Calculated properties

PtRh2Ga (Cmmm); r²SCAN; volume: 14.2 Å³ per atom
Mg2Rh3In (Cmmm); BEEF-vdW; volume: 16.1 Å³ per atom
SnWMoS6 (Cm), -1% uniaxial strain along [010]; r2SCAN+D3(BJ); volume: 19.5 Å³ per atom
ZrW2Mo2C5 (P3m1); OFR2; volume: 10.9 Å³ per atom
Fe6Sn3Si2Ge (Immm); HSE; volume: 12.6 Å³ per atom
Cu$_{2}$Ir$_{2}$Rh (C2/m); r²SCAN; volume: 13.2 Å³ per atom
AsNY$_{2}$ (P4/mmm), at a pressure of 5 GPa; GGA-PBEsol; volume: 18.5 Å³ per atom
Ag$_{2}$PbS$_{4}$Zn (I$\bar{4}$), (001) biaxial strain, ε = -1.5%; GGA-PBEsol; volume: 22.8 Å³ per atom
3R-CuInO$_{2}$; SG4; volume: 13.7 Å³ per atom; vs measured: volume 13.60 Å³/atom (diffraction)
NiAs-type CuSn; rMS-RPBEl; volume: 18.6 Å³ per atom; vs measured: volume 19.33 Å³/atom (diffraction)
L12 Co$_{3}$Pt; AM05; volume: 11.6 Å³ per atom
F$_{6}$NbZr (Fm$\bar{3}$m); r²SCAN; volume: 18.0 Å³ per atom
Ag$_{2}$HgSSnTe$_{3}$ (Cm), at a pressure of 6 GPa; PET-OMat-S (machine-learned potential); volume: 27.7 Å³ per atom
BiCu$_{2}$LaO$_{2}$Te$_{2}$ (P4mm); GGA-PBEsol; volume: 19.3 Å³ per atom
Ag$_{2}$FrRbSe$_{2}$ (C2/m); GGA-PBEsol; volume: 30.4 Å³ per atom
YZr2Al6 (P6/mmm); DFT-LDA; volume: 18.0 Å³ per atom